DFT results

Within rev-vdW-DF2, a sheet of SnGeSeTe (Pmc2₁) (2 layers) (remark: doubtful) is found to have a CBM depth below vacuum of 3.7 eV.
Within hybrid DFT (HSE06), the CdCl₂(0 0 1) surface (Pnnm) (9.7 Å film) is found to have a CBM depth below vacuum of 4.6 eV.
Within DFT (PBE), the Al₂Ga₂SiO₈(0 0 1) surface (C2/m) (7.5 Å film) is found to have a CBM depth below vacuum of 5.1 eV.
Within DFT (LDA), the (110) surface of CsTlClI (P4mm) (14.1 Å film) is found to have a CBM depth below vacuum of 2.4 eV.
A sheet of SiP₂ (Pbam) (1 layer) was studied in rev-vdW-DF2, where its CBM depth below vacuum equals 4.3 eV.
the SnGeO₄(1 0 0) surface (Cmmm) (6.5 Å film) was studied in DFT (PBEsol), where its CBM depth below vacuum equals 7.0 eV.
the SnSi₂Ge₃(112̄0) surface (P3m1) (6.1 Å film, hydrogen-capped) was studied in DFT (PBEsol), where its CBM depth below vacuum equals 3.3 eV.
The (001) surface of scheelite-type CaMoO4 (I41/a) (5.7 Å film) was studied in DFT (PBEsol), where its CBM depth below vacuum equals 3.7 eV.
Within HSE06@PBE, the phenacite-type Ge₃N₄(0001) surface (4.6 Å film) is found to have a CBM depth below vacuum of 5.4 eV.
Within HSE06@PBE, the (110) surface of MgZnO2 (P4/mmm) (8.5 Å film) is found to have a CBM depth below vacuum of 2.9 eV.
Within HSE06@PBE, the (11-20) surface of wurtzite MgSe (P63mc) (8.4 Å film) is found to have a CBM depth below vacuum of 3.1 eV.
Within WC, the K₂BrI(1 1 0) surface (P4/mmm) (14.8 Å film) is found to have a CBM depth below vacuum of 1.4 eV.
Within DFT (LDA), the Ga₂NP(112̄0) surface (R3m) (5.3 Å film) is found to have a CBM depth below vacuum of 4.8 eV.
A sheet of ZnWO4 (C2/c) (2 layers) was studied in HSE06@PBE, where its CBM depth below vacuum equals 3.7 eV.
the B2 CsCl(1 1 0) surface (8.4 Å film) was studied in DFT (LDA), where its CBM depth below vacuum equals 1.2 eV.
Within DFT (r2SCAN), a sheet of β-PbO (2 layers) is found to have a CBM depth below vacuum of 2.1 eV.
Within hybrid DFT (HSE06), a sheet of As₂Se₃ (C2/m) (2 layers) (remark: doubtful: the step to a band edge, which was taken from another method's bands, may not hold here) is found to have a CBM depth below vacuum of 4.3 eV.
Within DFT (PBEsol), the GaPO₄(1 0 0) surface (I4̄) (9.9 Å film) is found to have a CBM depth below vacuum of 5.3 eV.
Within MS2, a (100) film of ZrO₂ (about 8 Å thick, with S for the outermost O) is found to have a CBM depth below vacuum of 5.1 eV.
the 3R delafossite CuYO₂(112̄0) surface (5.3 Å film) was studied in DFT (PBEsol), where its CBM depth below vacuum equals 1.9 eV.
Within DFT (PBE), the tetragonal HfO₂(1 0 0) surface (10.8 Å film) is found to have a CBM depth below vacuum of 2.0 eV. As measured, HfO2 (phase not stated) has an electron affinity of 2.5 eV.
A sheet of BiSnSbTe₄ (R3m) (1 layer) was studied in r2SCAN+rVV10 (remark: doubtful), where its CBM depth below vacuum equals 4.2 eV.
The (100) surface of θ-Al2O3 (C2/m) (5.8 Å film) was studied in hybrid DFT (HSE06), where its CBM depth below vacuum equals 2.4 eV. When Al2O3 (phase not stated) is measured, the electron affinity is 1.92 eV.
Within DFT (LDA), a sheet of beta-InSe (2 layers) is found to have a CBM depth below vacuum of 5.0 eV. Experimentally, InSe (layered, R3m) has an electron affinity of 4.45 eV (few layers).
the MgNaAs(0 0 1) surface (P4/nmm) (21.6 Å film) was studied in DFT (PBEsol), where its CBM depth below vacuum equals 2.1 eV.
the rhombohedral Al₄C₃(112̄0) surface (5.0 Å film) was studied in PBE+D3(BJ), where its CBM depth below vacuum equals 4.3 eV.
Within vdW-DF-cx, a sheet of Sb2SeTe2 (R3m) (1 layer) (remark: doubtful) is found to have a CBM depth below vacuum of 4.7 eV.
Within vdW-DF-C09, a sheet of MgZnI4 (P2/m) (1 layer) is found to have a CBM depth below vacuum of 4.1 eV.
the AlIn₂P₃(112̄0) surface (P3m1) (8.2 Å film) was studied in vdW-DF-cx, where its CBM depth below vacuum equals 4.1 eV.
Within DFT (LDA), a sheet of BiSbSeTe₂ (R3m) (1 layer) (remark: doubtful) is found to have a CBM depth below vacuum of 4.7 eV.
Within DFT (r2SCAN), the AlGa₂P₂As(112̄0) surface (P3m1) (5.9 Å film) is found to have a CBM depth below vacuum of 4.9 eV.
A (110) film of AlP (about 10 Å thick) was studied in DFT (PBEsol), where its CBM depth below vacuum equals 4.8 eV.